D024 Pd3Zr was studied in PET-OMATPES (a learned potential that was trained on r²SCAN), at its own relaxed structure and not DFT's, where its atomic volume equals 16.0 A^3/atom. Experiment gives it a volume of 15.74 Å³/atom (diffraction).

CsCl-type RhHf was studied in HSE06+D3, where its formation energy equals -1.00 eV/atom. Experimentally, RhHf (Pm-3m) has a formation enthalpy of -192 kJ/mol (give or take 0.023).

Within vdW-DF3-opt2, gray As in R-3m is found to have an elastic stiffness constant C33 of 41.8 GPa, an elastic stiffness constant C44 of 40.8 GPa and an elastic stiffness constant C66 of 45.1 GPa. In experiments on it, the C33 is 59.11 GPa (295 K, quoted from Pace et al.), the C44 is 22.57 GPa (295 K, quoted from Pace et al.) and the C66 is 50 GPa (single crystal, ultrasonic pulse echo).

dicalcium cuprate in Immm, no. 71 was studied in DFT-PBEsol, where its unit-cell parameter a equals 3.233 Å, its lattice parameter b equals 3.776 Å and its cell parameter along the c axis equals 12.005 Å. In the lab, Ca2CuO3 (Immm) shows a = 3.259, b = 3.779, c = 12.239 Å (diffraction, on the paper's own axes).